Simulation summary

Calculations on NbW3C4 (space group Imm2) (-3% biaxial strain in the (100) plane) with PBE yield an electronic DOS in a window of about ±0.2 eV centered on the Fermi energy of 0.351 states/eV per atom, an elastic strain energy of 48.58 meV per atom and a mean biaxial stress (tension positive) of -24.60 GPa.
With PET-MAD-S 1.6 (machine-learned potential), we obtain for B2 MgPd (+3% uniaxial strain along [001], other dimensions held) (remark: without LO-TO splitting) a highest Γ-point phonon frequency of 229 1/cm.
With HSE06@PBE, we obtain for dolomite-type SrB2SnO6 (space group R-3) a theoretical VBM–CBM gap of 5.4 eV.
Calculations on a two-dimensional (2D) nanosheet of ClNZr (-2.4% biaxial strain in its plane) with HSE06@PBE yield an electron affinity of 3.6 eV.
With LDA, we obtain for GaGe<sub>2</sub>SbTe<sub>5</sub> (space group P3m1) (P3m1 order with 40% unlike pairs) (remark: doubtful: it includes the strain energy of another functional's geometry) an E − E(P3m1 order, 20% unlike pairs) of 5.505 meV per atom.
With PBEsol, we obtain for a sheet of FeSe (remark: doubtful) an electronic DOS in a window of about ±0.2 eV centered on the Fermi energy of 0.699 states/eV per atom.
With PBEsol, we obtain for CoIrSi<sub>2</sub> (space group P2<sub>1</sub>) (+2% uniaxial strain along [100], other dimensions held) a theoretical VBM–CBM gap of 0.0 eV.
With PBE, we obtain for NdFe12C6 (space group R-3m) a V/N of 10 A^3/atom.
With PBE, we obtain for AlO<sub>2</sub>Rb (space group Fd-3m) (+3% biaxial strain in the (110) plane) a theoretical E<sub>g</sub>^dir of 3.026 eV.
Calculations on BiS<sub>4</sub>V (space group P-6m2) (spins alternating (10-10) planes) with PBE+D3(BJ) yield a crystallographic density D<sub>x</sub> of 5.589 g/cc and a ⟨d<sub>NN</sub>⟩ of 2.558 angstrom.
Calculations on AgAlNi<sub>2</sub> (space group F-43m) (at 3 GPa) with PBE yield an electronic DOS in a window of about ±0.2 eV centered on the Fermi energy of 0.598 states/eV per atom and an average electron speed at the Fermi level of 5.449 10⁵ m/s.
Calculations on Ge11C (space group P3m1) (+1.6% biaxial strain in the (0001) plane, other dimensions held) with GFN1-xTB (tight binding) yield a theoretical VBM–CBM gap of 0.0 eV.
With HSE06@PBE, we obtain for MoSeTe (space group P-6m2) (+1.8% shear strain between [11-20] and [1-100]) a theoretical E<sub>g</sub>^dir of 1.092 eV.
With PBE, we obtain for NbO<sub>8</sub>Si<sub>2</sub>Zr (space group P1) a V/N of 23 A^3/atom.
With PET-OMat-S (machine-learned potential), we obtain for Al<sub>2</sub>Hf (space group Fd-3m) a V/N of 17 A^3/atom.
With PBE+D3(BJ), we obtain for ordered W<sub>0.5</sub>Mo<sub>0.5</sub>Se<sub>2</sub> (space group P-6m2) (+3% biaxial strain in the (0001) plane) an a-axis lattice constant of 3.375 angstrom, a lattice parameter c of 12.60 angstrom, a crystallographic density D<sub>x</sub> of 7.962 g/cc, a ⟨d<sub>NN</sub>⟩ of 2.550 angstrom, a minimum first-shell distance around W of 2.553 angstrom and a longest W bond length in the first coordination shell of 2.553 angstrom.
With PBE+D3(BJ), we obtain for ordered W<sub>0.25</sub>Mo<sub>0.75</sub>S<sub>2</sub> (space group Imm2) (+1% biaxial strain in the (010) plane, other dimensions held) a theoretical E<sub>g</sub>^dir of 1.435 eV.
Calculations on InBi (space group Fm-3m) with PBEsol (remark: without LO-TO splitting) yield a highest Γ-point phonon frequency of 96 1/cm.
Calculations on Al<sub>6</sub>NP<sub>3</sub>Sb<sub>2</sub> (space group P3m1) with PET-OMAD-S (machine-learned potential) yield a formation energy of -0.3 eV/atom.
Calculations on wurtzite CdO (space group P63mc) with revPBE+D3(BJ) yield a bulk modulus B of 92 GPa. In experiments on CdO (Fm-3m), the bulk modulus is 147 GPa (powder, high-pressure X-ray diffraction).
With PET-OMat-S (machine-learned potential), we obtain for NiZn4 (space group Im-3m) a longitudinal wave velocity of the polycrystalline aggregate of 4.319 km s⁻¹, a transverse acoustic velocity v<sub>T</sub> in polycrystalline form of 2.398 km s⁻¹ and an elastic Debye temperature θ<sub>D</sub> of 309.2 K.
Calculations on Fe<sub>2</sub>Li<sub>5</sub>Ni<sub>3</sub>O<sub>10</sub> (space group P-1) with r2SCAN yield a maximum local spin moment of 3.400 μB.
Calculations on ordered AlP<sub>0.5</sub>Sb<sub>0.5</sub> (space group P3m1) with PBE yield a formation energy of -0.3 eV/atom.
Calculations on O<sub>6</sub>RuSnSr<sub>2</sub> (space group C2/m) with WC yield a net magnetization of 0.2 μB per atom.